Crystal	Space group	Theory	Formation energy per atom [eV per atom]	expt.
2H-WSe2	-	vdW-DF-cx	-0.6	formation enthalpy -190 kJ/mol (at 298 K)
InHf4N3	P63/mmc	r2SCAN	-1.6	-
SnSbSe2Cl	No. 62	r²SCAN+rVV10	-0.6	-
Nb5Si3	No. 140	r2SCAN	-0.7	formation enthalpy -485.3 kJ/mol (298 K)
Mn2Na2Si2O7	No. 14	r²SCAN+U	-2.6	-
AlInAg2Te4	No. 82	HSE06+D3	-0.3	-
MnFeNb4O12	P21212	r²SCAN+U	-2.8	-
SnTiSc	No. 139	r2SCAN	-0.6	-
MgNa4Si2Se6	No. 5	r2SCAN	-1.1	-
Ir6DyB4	No. 191	r2SCAN	-0.5	-
rocksalt YAs	No. 225	r2SCAN	-1.8	formation enthalpy -324 kJ/mol (298 K, thermochemical tables)
CaLi2SiO4	No. 31	r²SCAN+rVV10	-2.9	-
SrLa2Se4	I-42d	r²SCAN+rVV10	-2.4	-
Zr5FeBa24O36	No. 1	r2SCAN	-3.0	-
Bi4SiTe7	No. 164	r²SCAN+rVV10	-0.2	-
Yb2Te5O13	P-1	r²SCAN+D4	-1.8	-